{"compound": "Y2Lu2S3O3", "space_group": "C2", "method": "r2SCAN", "remark": "doubtful", "hole effective mass (harmonic mean over directions) [m0]": 1.111}
{"compound": "ordered InSe0.5S0.5", "space_group": "P-3m1", "system": "2D sheet, layer count 1", "method": "PBEsol+D3", "hole effective mass (harmonic mean over directions) [m0]": 3.743}
{"compound": "ordered In0.75Al0.25P", "space_group": "Cm", "method": "PBE+D4", "hole effective mass (harmonic mean over directions) [m0]": 0.192}
{"compound": "ordered Sn0.25Si0.5Ge0.25O2", "space_group": "P-1", "method": "PBE", "hole effective mass (harmonic mean over directions) [m0]": 1.412, "energy of mixing ΔE_mix (reference states: SnGe3O8 and SnSi3O8, both in space group C2/m) [meV per atom]": 1.849}
{"compound": "YScAlInN4", "space_group": "Pmm2", "method": "r2SCAN", "hole effective mass (harmonic mean over directions) [m0]": 0.605}
{"compound": "ordered Hf0.5Zr0.5Br1.5Cl2.5", "space_group": "P1", "method": "PBE+D3(BJ)", "remark": "doubtful", "hole effective mass (harmonic mean over directions) [m0]": 3.210}
{"compound": "HfIn6MgO12", "space_group": "C2", "method": "PBE", "remark": "doubtful", "hole effective mass (harmonic mean over directions) [m0]": 7.180}
{"compound": "YScGa2O6", "space_group": "R3", "method": "PBEsol", "remark": "doubtful", "hole effective mass (harmonic mean over directions) [m0]": 2.128}
{"compound": "ordered W0.5Mo0.5S1.25Te0.75", "space_group": "Cm", "method": "PBE+D3(BJ)", "hole effective mass (harmonic mean over directions) [m0]": 1.207}
{"compound": "Zr3CaBa2O9", "space_group": "Amm2", "method": "PBE", "remark": "doubtful", "hole effective mass (harmonic mean over directions) [m0]": 1.354}
{"compound": "Na2KCl3", "space_group": "Immm", "method": "PBE+D3", "hole effective mass (harmonic mean over directions) [m0]": 1.491}
{"compound": "WSSe", "space_group": "P-3m1", "system": "2D sheet, layer count 1", "method": "PBE+D3(BJ)", "hole effective mass (harmonic mean over directions) [m0]": 0.469}
{"compound": "NaLiTa2O6", "space_group": "R3", "method": "PBEsol", "remark": "doubtful", "hole effective mass (harmonic mean over directions) [m0]": 2.192}
{"compound": "ordered Sn0.5Si0.125Ge0.375O2", "space_group": "Pmm2", "method": "LDA", "hole effective mass (harmonic mean over directions) [m0]": 1.441}
{"compound": "ordered W0.5Mo0.5O3", "space_group": "Pm", "system": "2D sheet, layer count 1", "method": "PBE", "hole effective mass (harmonic mean over directions) [m0]": 1.185}
{"compound": "Cd3F2Br4", "space_group": "I4/mmm", "method": "GLLB-SC", "remark": "doubtful", "hole effective mass (harmonic mean over directions) [m0]": 1.700}
{"compound": "GeSb2Se4", "space_group": "R3m", "method": "r2SCAN+rVV10", "hole effective mass (harmonic mean over directions) [m0]": 0.163}
{"compound": "ordered BaZr0.5Hf0.5O3", "space_group": "P4/mmm", "method": "PBE", "remark": "doubtful", "hole effective mass (harmonic mean over directions) [m0]": 1.286}
{"compound": "3R-WS2", "space_group": "R3m", "observed": "WS2 (single layer, P63/mmc): hole mass 0.39 m_e (monolayer, film, 300 K, parabolic fit of ARPES bands)", "method": "PBEsol", "hole effective mass (harmonic mean over directions) [m0]": 0.678}
{"compound": "ZrGeSi2N4O2", "space_group": "P1", "method": "PBEsol", "hole effective mass (harmonic mean over directions) [m0]": 1.536, "energy of mixing ΔE_mix (reference states: GeSiN2O and ZrSiN2O, both in space group Cm) [meV per atom]": 27.03}
{"compound": "CsRbY2Cd2N4", "space_group": "P222", "method": "optB88-vdW", "hole effective mass (harmonic mean over directions) [m0]": 1.165}
{"compound": "SnHfS4", "space_group": "Imma", "method": "PBEsol", "hole effective mass (harmonic mean over directions) [m0]": 0.327}
{"compound": "tetragonal SnBaF4", "method": "PBE+D3(BJ)", "remark": "doubtful", "hole effective mass (harmonic mean over directions) [m0]": 2.202}
{"compound": "3R-MoS2", "space_group": "R3m", "observed": "MoS2 (2H, P63/mmc): hole mass 0.8 m_e (in the basal plane, 20 K, ARPES)", "method": "PBE+D3(BJ)", "hole effective mass (harmonic mean over directions) [m0]": 0.687}